Simulation summary

compound; space group; case; theory; remark; result; expt.
Pb2FeTaO6; Fm-3m; +2% uniaxial strain along [111]; DFT (PBEsol); not the ground state; "highest spin moment of any atom 4.003 μB; uniaxial normal stress (compression negative) 4.093 GPa"; unstrained Pb2FeTaO6 (alloy, R3m): ordered moment 3.08 μB (for Fe, 10 K, neutron powder diffraction)
Cr2Te2O7; Imma; -; PBE+U; -; highest spin moment of any atom 3.820 μB; -
MoSn2S6; C2/m; -; hybrid DFT (HSE06); -; highest spin moment of any atom 1.711 μB; -
Rb2MnSe2; Ibam; -; DFT (PBEsol); -; highest spin moment of any atom 4.507 μB; -
CoBi2GeO6; R3; -2.25% (0001) biaxial strain; LDA+U; -; highest spin moment of any atom 2.587 μB; -
BaPd3NiC; Pnma; -; DFT (PBE); -; highest spin moment of any atom 0.000 μB; -
Co3TeO6 (cobalt orthotellurate); R3; -; LDA+U; not the ground state; highest spin moment of any atom 2.663 μB; ordered moment 2.87 μB (for Co, 1.5 K, neutron powder diffraction)
Ba2Eu2As2O; Cmce; -; PBE+U; -; highest spin moment of any atom 6.750 μB; -
EuZn2CSe; P3m1; -; DFT (PBE); -; highest spin moment of any atom 6.566 μB; -
LiCoF4; P2_1/c; -; DFT (r2SCAN); -; highest spin moment of any atom 3.210 μB; ordered moment 3.62 μB (for Co, 2 K, neutron powder diffraction)
CrFeO3; R32; -; revPBE; -; highest spin moment of any atom 3.757 μB; -
CsCuCoF6; Imma; -; DFT (r2SCAN); -; highest spin moment of any atom 3.120 μB; -